Simulation summary

| compound | symmetry | case | functional | result | lab value |
|---|---|---|---|---|---|
| B3NP2 | Imm2 | - | GFN1-xTB (tight binding) | electron effective mass 1.14 electron masses | - |
| Y-Ni-Sn compound Y<sub>2</sub>Ni<sub>2</sub>Sn | Immm, No. 71 | - | GGA-PBEsol | density of states within about 0.2 eV of the Fermi level 0.739 states/eV per atom; Drude plasma energy (mean over directions) 3.658 eV; resistivity times mean free path, ρλ (mean over directions) 15.03 10⁻¹⁶ Ω m² | - |
| CdAlPS | R3m, No. 160 | - | AK13 | mean electronic relative permittivity 5.538; long-wavelength refractive index (mean over directions) 2.353 | - |
| MgCu2SiSe4 | Pmn21 | -2.4% uniaxial strain along [010] | r²SCAN | volume 21.8 Å³ per atom | unstrained MgCu2SiSe4 (Pmn21): volume = 21.98 Å³/atom (293 K, diffraction) |
| copper tin antimonide Cu<sub>4</sub>SnSb | C2/m, No. 12 | lattice fixed to that of Au<sub>4</sub>SnSb | HSE | calculated band gap 0.00 eV | - |
| inverse Heusler Mn2CoSi | F-43m | - | HSE | magnetic moment 2.25 μB per atom | - |
| Mo-Ag-Cu compound Mo<sub>2</sub>Ag<sub>2</sub>Cu | I4mm, No. 107 | - | GGA-PBEsol | bulk modulus 191 GPa | - |
| lithium aluminum gallium iodide Li<sub>2</sub>AlGaI<sub>8</sub> | C2, No. 5 | +1.5% uniaxial strain parallel to [001] | r²SCAN | lowest optical phonon at the zone centre (negative if imaginary) 23.36 cm⁻¹; mean electronic relative permittivity 3.314; long-wavelength refractive index (mean over directions) 1.821 | - |